Calculated properties

Within optPBE-vdW, CuCrO2 (Cmcm) is found to have an average volume per atom of 11.1 A^3/atom. As measured, CuCrO2 (R-3m) has a volume of 10.91 Å³/atom (diffraction).
Within r²SCAN+D3(BJ)-ATM, Ba2O2Te (C2/m) is found to have an average volume per atom of 25.9 A^3/atom.